Ge2Bi2Te5 in Cm | DFT-LDA | formation energy per atom: -0.09 eV atom⁻¹ [experiment: Ge2Bi2Te5 (P-3m1): formation enthalpy = -210 kJ/mol (powder, 298 K, EMF of concentration cells)]
Ga₂Sc₂SiO₈ in C2/m, no. 12 | SevenNet-0 (machine-learned potential) | formation energy per atom: -2.68 eV atom⁻¹
TaCa₃O₄ in Pm3̄m, no. 221 | GGA-PBEsol | formation energy per atom: -2.45 eV atom⁻¹
silver tetrafluoroborate (AgBF₄) in Cmcm, no. 63 | RPBE (remark: doubtful: it includes the strain energy of another functional's geometry) | formation energy per atom: -2.25 eV atom⁻¹
LuAP (LuAlO₃) in Cm, no. 8 | MACE-MPA-0+D3(BJ) (machine-learned potential) | formation energy per atom: -3.50 eV atom⁻¹
ZnPbSeTe in R3m, no. 160 | GGA-PBEsol | formation energy per atom: -0.31 eV atom⁻¹
SnCdS₂ in R3̄m, no. 166 | r²SCAN (remark: doubtful: it includes the strain energy of another functional's geometry) | formation energy per atom: -0.55 eV atom⁻¹
Ca₆CN₂Te in P4/mmm, no. 123 | MACE-MPA-0 (machine-learned potential) | formation energy per atom: -0.58 eV atom⁻¹
Sc₂CdS₄ in P1, no. 1 | DFT-LDA | formation energy per atom: -1.38 eV atom⁻¹
tetradymite-type Sb₂SeTe₂ in R3̄m, no. 166 | DFT-LDA | formation energy per atom: -0.18 eV atom⁻¹
PtTe in Fm3̄m, no. 225 | PBE+D3(BJ) | formation energy per atom: -0.20 eV atom⁻¹
Mg₃STe₂ in I4̄m2, no. 119 | MACE-MPA-0 (machine-learned potential) | formation energy per atom: -1.04 eV atom⁻¹